Sr(Ba) in BaPtGa2 in R-3m, #166 (1 out of 8) was studied in r2SCAN+SOC, where its D(E) averaged from about 0.4 eV below to about 0.4 eV above E_F equals 0.643 states/eV per atom.
Nb6Mo5Ge (0 0 1) in Immm, #71 (13.5 Å thick film) was studied in HSE03 (remark: doubtful: it includes the strain energy of another functional's geometry), where its γ_surf equals 3.0 J/m2.
Ti3Pd7 in C2/m was studied in BEEF-vdW (remark: doubtful: it includes the strain energy of another functional's geometry), where its enthalpy of formation equals -0.6 eV atom⁻¹.
Within HISS, RuPtNiAl3 (1 1 0) in P4mm, #99 (8.6 Å thick film) (remark: doubtful: it includes the strain energy of another functional's geometry) is found to have a γ_surf of 1.9 J/m2.
Within PBEsol+DMFT, CoPdO3 in R-3 is found to have a max. long-lived d moment (PM state) of 0.513 Bohr magnetons and a largest unscreened (instantaneous) d-shell local moment of 1.364 Bohr magnetons.
Within DFT-r2SCAN, Ti4InGeN2 (11-20) in P-6m2, #187 (6.0 Å thick film) is found to have a nearest-neighbor distance averaged over all atoms of 2.185 angstrom, a z_max − z_min of the slab's atomic positions of 4.987 angstrom and a smallest interatomic separation of 1.918 angstrom.
Al2AsN in Cm was studied in BLYP (remark: doubtful), where its hole conductivity effective mass (directional harmonic mean) equals 0.673 mₑ.
MgAg2Zn in P4/mmm, #123 was studied in DFT-PBEsol, where its volume per atom equals 16 Å³ per atom. As measured, MgAg2Zn (Fm-3m) has a volume of 16.78 Å³/atom (diffraction).
Within DFT-HSE06, the (001) surface of BaAuBiSe3 in P21/m (9.1 Å film) (remark: doubtful: it includes the strain energy of another functional's geometry) is found to have a γ_surf of 0.2 J/m2.
The (11-20) surface of Ta2N in P-31m (10.5 Å film) was studied in N12, where its D(E) averaged from about 0.2 eV below to about 0.2 eV above E_F equals 0.597 states/eV per atom.
Ti2PtGe2 in P4/mbm, #127 was studied in HSE12s, where its computed bandgap equals 0.0 eV.
gamma′-Ni3Al in Pm-3m was studied in DFT-r2SCAN, where its bulk modulus equals 203 GPa. When Ni3Al (Pm-3m) is measured, the bulk modulus is 174 GPa.